Calculated properties

Compound; Space group; Case; Theory; Remark; Calculated band gap [eV]; measured
BaSr2Sn3O9; P4/mmm; +1.5% biaxial strain in the (001) plane; GGA-PBE; -; 0.68; -
wurtzite gallium arsenide; -; -; r2SCAN+D3(BJ); -; 1.08; GaAs (phase not stated): band gap = 1.42 eV (crystalline material)
rhombohedral lithium tantalate (LiTaO3); R-3c, rhombohedral; +2% uniaxial strain along [0001], other dimensions held; HSE06@PBE; doubtful: the step to a band edge, which was taken from another method's bands, may not hold here; 5.09; unstrained LiTaO3 (R3c): band gap = 4.71 eV (UV absorption edge)
ilmenite-type SnMnO3; R-3, rhombohedral; -; PBE+U; not the ground state; 0.83; -
CoSe; P63/mmc; at 3 GPa; WC; -; 0.00; -
trigonal In6As5N; P31m, trigonal; -; HSE06; -; 0.00; -
trigonal Pd4Cu5Sn3; P3m1, trigonal; -; LDA; -; 0.00; -
AlNbO4; Cmmm; +2.4% biaxial strain in the (010) plane; GW (G₀W₀@PBE); -; 2.86; -
monoclinic SnSi4CGe4; Cm, monoclinic; +0.8% biaxial strain in the (001) plane; r²SCAN; -; 0.00; -
tetragonal Zr2HfO6; I4/mmm, tetragonal; -; HSE06@PBE; -; 5.41; -
tetragonal SnSi2; I-4m2, tetragonal; +1.6% biaxial strain in the (110) plane; GGA-PBEsol; doubtful: the gap is so narrow that the bands may be crossed or inverted; 0.13; -
tetragonal Ba2Zr6BCl17; I4/m, tetragonal; at 1.5 GPa; PBE0@PBE; -; 2.39; -
cubic lead metasilicate (PbSiO3); Pm-3m, cubic; -; LDA; -; 1.78; -
hexagonal BaW6O18; P6mm, hexagonal; -3% biaxial strain in the (0001) plane; r²SCAN; -; 0.00; -
Li2GaAlO4; Pc; -; HSE06@PBE; -; 5.86; -
trigonal ordered In0.5Ga0.5P; P3m1, trigonal; -; WC; -; 0.60; In0.5Ga0.5P (phase not stated): band gap = 1.83 eV (p-type)
trigonal ordered W0.5Mo0.5SSe; P3m1, trigonal; +2% uniaxial strain along [11-20]; r2SCAN0; -; 1.21; W0.5Mo0.5SSe (alloy, P63/mmc): optical gap = 1.74 eV (nanostructure, UV-Vis absorbance)
trigonal MgZn2O3; P3m1, trigonal; +2.25% biaxial strain in the (0001) plane, other dimensions held; PBE0@PBE; -; 3.51; MgZn2O3 (alloy, P63mc): band gap = 3.99 eV (film, optical transmission)
TiGeSi2O8; Immm; +2% biaxial strain in the (100) plane, other dimensions held; HSE06; -; 3.39; -
4H-SiC; P63mc; started as P63mc (form 1); GGA-PBE; -; 2.21; band gap = 3.26 eV (4H polytype)
wurtzite beryllium telluride; P6_3mc, hexagonal; +1.5% biaxial strain in the (0001) plane; GW (G₀W₀@PBEsol); -; 3.02; unstrained BeTe (F-43m): band gap = 2.8 eV
BaCu2S2; I4/mmm; -2% uniaxial strain along [100]; GGA-PBEsol; -; 0.30; unstrained BaCu2S2 (phase not stated): band gap = 2.3 eV
WMoTe4; P-3m1; +2% uniaxial strain along [0001]; HSE06@PBE; -; 1.14; -
ordered W0.5Mo0.5STe; -; 2D slab; WC; -; 1.25; -